Computed values

## strontium gallium carbide (SrGaC3) (P6/mmm)
r2SCAN meta-GGA results
magnetic moment per atom: 0.00 Bohr magnetons per atom

## Y-Fe compound YFe3 (R-3m)
r2SCAN meta-GGA results
calculated density: 6.75 g/cm^3
signed distance to the hull of all other phases (positive above): 28 meV/atom
E_coh: 4.52 eV atom⁻¹
total density of states (TDOS) at EF: 0.58 per eV per atom

## ZrNH (F-43m)
HSE06 hybrid DFT results
valence band complexity factor Nv*K* from HSE06: 12.8
mh* in the lightest direction (HSE06): 0.88 m₀
maximum effective mass of holes over all directions with the HSE06 hybrid functional: 0.88 m₀
assured HSE06 complexity factor for holes: 12.8
assured m*_DOS,h (HSE06): 4.83 m₀

## TaBSe3 (P3m1)
r2SCAN+rVV10 results
incompressibility: 60 GPa

## Sr4Dy2NiAl2O11 (Immm)
HSE06 hybrid DFT results
remark: 4f levels left out
calculated band gap: 3.87 eV

## calcium rhodium aluminum arsenide (CaRhAl4As2) (R-3m)
r2SCAN meta-GGA results
atomic volume: 19.9 A^3/atom

## cassiterite (tin dioxide), temperature: 300
Boltzmann equation in r2SCAN results
orientation-averaged phonon thermal conductivity at 300 K from r²SCAN Boltzmann transport calculations: 46.08 W/m·K
smallest principal value of the lattice thermal conductivity tensor at 300 K calculated with the r²SCAN functional: 39.2 W/m·K
r2SCAN Boltzmann-transport lattice thermal conductivity anisotropy (highest/lowest direction) at 300 K: 1.53
⟨Γ/ω⟩ (phonon BTE, r2SCAN, 300 K): 0.67 %
ratio of coherence conductivity κc to total lattice thermal conductivity κL at 300 K (BTE with the r2SCAN functional): 0.33 %
observed: thermal conductivity 0.311 W/(cm K), or 31.1 W/(m K) (ceramic, 315 K, 98 wt% SnO2, bulk density 6.5 g/cm3)

## GaVO2(OH)2 (C2/m)
HSE06 hybrid DFT results
calculated band gap: 3.18 eV

## α-zinc metaphosphate
HSE06 hybrid DFT results
atomic volume: 11.6 A^3/atom
observed: volume 11.31 Å³/atom (diffraction)

## CaTiTa3V2Co2Ru4Sb7 (P1)
r2SCAN meta-GGA results
calculated density: 9.00 g/cm^3
signed distance to the hull of all other phases (positive above): 150 meV/atom
E_coh: 4.98 eV atom⁻¹

## Sc-Zr-Ti compound Sc3Zr5Ti (P-62m)
r2SCAN meta-GGA results
remark: the magnetic order is undecided
max. atomic moment: 0.62 μB
net magnetization: 0.00 T
absolute DOS spin polarization at EF: 0.00 %
FM stabilisation energy against the most favourable competing order: -6 meV per magnetic atom

## ordered Hf0.5Ti0.5O2 (I4_1/amd)
HSE06 hybrid DFT results
calculated band gap: 5.30 eV
observed: Hf0.5Ti0.5O2 (orthorhombic, Pbcn): optical gap 3.42 eV (film, as deposited, indirect allowed transition, XPS Hf:Ti 0.48:0.52, optical absorption)